| crystal | space group | case | theory | remark | result | experiment |
|---|---|---|---|---|---|---|
| SiGe5N8 | I-4, no. 82 | - | PBEsol | - | atomic volume 11.0 Å3/atom | - |
| TiNb2TaC4 | P2/m | - | PBE | - | lattice parameter along the a axis 5.443 Å; b 3.144 Å; lattice constant c 5.454 Å | - |
| L21 Ru2FeSn | - | (110) slab, film 8.7 angstroms in thickness | PBE | - | electron work function 4.54 eV | - |
| Sn2S3Se | Cm, no. 8 | 2D slab, 2 ML | r²SCAN+D3(BJ) | - | cleaving energy 0.30 J/m² | - |
| CuAl2-type AgIn2 | - | (101) slab, film 4.5 angstroms in thickness | PBE | doubtful | density of electronic states g(E) within roughly 0.2 eV on either side of the Fermi level 0.563 states/eV per atom | - |
| SnSi3 | R3m | - | AM05 | - | calculated ε(lowest unoccupied) − ε(highest occupied) 0.107 eV | - |
| zinc-blende GaSb | F-43m, no. 216 | Al_{Ga}, substituted fraction x = 1/27 | PBE | - | calculated ε(lowest unoccupied) − ε(highest occupied) 0.000 eV | - |
| Ba6SiGeI4 | Fdd2 | - | PBE | - | atomic volume 45.3 Å3/atom | - |
| MoSSe | Pnma | sheet, 1 layer | HSE06@PBE | - | calculated minimum direct band gap 2.059 eV | - |
| orthorhombic WP2 | - | Ge_{P} (4-fold site), substituted fraction x = 1/24 | MACE-MPA-0 (machine-learned potential) | - | energy of substitution 1.14 eV | - |
| HfTiSi4 | Amm2, no. 38 | neutral V_{Si} (site 1 of 4), 30-atom simulation cell, with respect to the elemental phases | PBE | - | energy of formation 0.73 eV | - |
| NaAsF6 | Fm-3m, no. 225 | (001) slab, film 4.0 angstroms in thickness | PBEsol+D3 | - | electron affinity 4.43 eV | - |
| hcp Ni | P6_3/mmc, no. 194 | - | PBEsol | - | density of electronic states g(E) within roughly 0.4 eV on either side of the Fermi level 1.674 states/eV per atom; spin polarization near the Fermi level -67.98 %; maximum local spin moment 0.612 μB | Ni (Fm-3m): ordered moment = 0.62 μB (for Ni, neutron scattering) |
| In4PAsSb2 | Cm, no. 8 | ε_biaxial = +3%, strain plane (001) in the ordered-cell basis | PBE+D3 | - | density of electronic states g(E) within roughly 0.4 eV on either side of the Fermi level 0.073 states/eV per atom | - |
| GaPO4 | I-4, no. 82 | (100) slab, film 9.9 angstroms in thickness | SCAN | - | electron affinity 5.17 eV | - |
| RuPt | Pmn2_1, no. 31 | (100) slab, film 5.4 angstroms in thickness | r²SCAN | - | density of electronic states g(E) within roughly 0.2 eV on either side of the Fermi level 1.410 states/eV per atom | - |